First-principles data

cubic Ba2TlSbO6 (space group Fm-3m), (001) biaxial strain, ε = -4.5% by PBEsol -> strain energy 56.34 meV atom⁻¹, average in-plane normal stress (+ tensile, − compressive) -14.82 GPa
orthorhombic scandium tin lead nitride Sc8SnPb3N2 (space group Amm2) by PET-OMat-S (machine-learned potential) -> mean atomic volume 21.1 Å³ per atom
Na3CrH6 (space group C2/m), -1% biaxial strain in the (001) plane by PBEsol -> effective mass of electrons 0.86 m_e
trigonal scandium oxide Sc6O (space group P-31m), ε_biax = -3.6% in the (0001) plane, all other strains zero by PBEsol -> DOS near EF (about ±0.2 eV) 1.452 states/eV per atom, strain energy 32.71 meV atom⁻¹, average in-plane normal stress (+ tensile, − compressive) -7.551 GPa
tetragonal Ba6SiGeO2 (space group I-42m), -3% uniaxial deformation along [110] by r2SCAN -> a 7.478 angstrom, c lattice constant 10.86 angstrom, crystal density 5.235 g/cc, average distance from each atom to its closest neighbor 2.838 angstrom, shortest center-to-vertex distance in the Ge coordination polyhedron 3.416 angstrom, distance from germanium to the furthest atom in its first coordination sphere 3.739 angstrom
TaMoSi (space group Pnma) by PBEsol -> DOS near EF (about ±0.4 eV) 0.665 states/eV per atom
monoclinic C18H16S2 (space group P21/c) by TASK -> calculated smallest valence-to-conduction band gap at the same k-point 3.197 eV
monoclinic CAsF5N2OSe2 (space group P21/c), lattice fixed to that of CAsF5N2OS2 by N12 (remark: doubtful) -> orientationally averaged effective hole mass (harmonic average) 6.458 m_e
chalcopyrite CuGaS2 by PBEsol -> orientationally averaged effective hole mass (harmonic average) 0.315 m_e; vs measured: hole mass = 0.69 m_e (single crystal, Hall-effect analysis)
Ca3In2O5Se (space group P4/mmm) by SevenNet-0 (machine-learned potential) -> formation enthalpy -1.98 eV/atom
trigonal TiSi3VC5 (space group P3m1), lattice fixed to that of TiSi3TaC5 by PBEsol+SOC -> DOS near EF (about ±0.2 eV) 0.334 states/eV per atom, maximum site-projected spin moment 0.188 μ_B, largest magnitude of the atomic orbital moment μL 0.002 μ_B
orthorhombic Co2BiSbO8 (space group Immm) by PBEsol+U -> calculated Eg 0.00 eV
monoclinic lithium iron iodide LiFeI4 (space group P2/m), alternating spin-up and spin-down (100) planes by vdW-DF-cx (remark: doubtful: a label or description may not fit the structure that was computed) -> maximum site-projected spin moment 3.465 μ_B
huanzalaite (MgWO4) by HSE06 -> mean atomic volume 10.9 Å³ per atom; vs measured: volume = 11.00 Å³/atom (diffraction)
chalcopyrite MgSiAs2, (100) biaxial strain, ε = -1.5% by SCAN -> mean atomic volume 22.9 Å³ per atom
orthorhombic magnesium boride MgB4 (space group Pnma) by GLLB-SC -> orientationally averaged effective hole mass (harmonic average) 0.267 m_e
SiO2 (space group P6322), -3% uniaxial strain along [1-100] by non-SCC DFTB (tight binding) -> mean atomic volume 14.3 Å³ per atom; vs measured: unstrained SiO2 (P3121): volume = 12.58 Å³/atom (diffraction)
Na2ZrSeO6 (space group R-3), +1% biaxial strain in the (0001) plane by PBEsol -> mean atomic volume 11.2 Å³ per atom
tetragonal copper germanide Cu2Ge (space group P4/nmm) by TM (remark: doubtful: it includes the strain energy of another functional's geometry) -> E − E(Fm-3m) -155.3 meV atom⁻¹
Ge3Cl4Br2 (space group P-3m1) by GLLB-SC (remark: doubtful) -> orientationally averaged effective hole mass (harmonic average) 1.398 m_e
t-LaVO4, (001) biaxial strain, ε = +1.5% by r2SCAN -> strain energy 3.545 meV atom⁻¹, average in-plane normal stress (+ tensile, − compressive) 2.662 GPa
hexagonal niobium cobalt silicide NbCoSi (space group P-62m) by SevenNet-0 (machine-learned potential) (remark: doubtful: it relaxed to a cell whose proportions differ from the given one's by over 8%; without LO-TO splitting) -> maximum zone-center phonon frequency (no LO-TO splitting) 295 cm-1
monoclinic C6H4BrNO (space group P21) by rVV10 -> G_VRH 4.17 GPa, polycrystalline Young's modulus (Hill) 11.07 GPa, VRH Poisson's ratio 0.328
monoclinic Mo-Ir-Co compound MoIr3Co2 (space group C2/m) by MACE-MPA-0 (machine-learned potential) -> compression modulus 268 GPa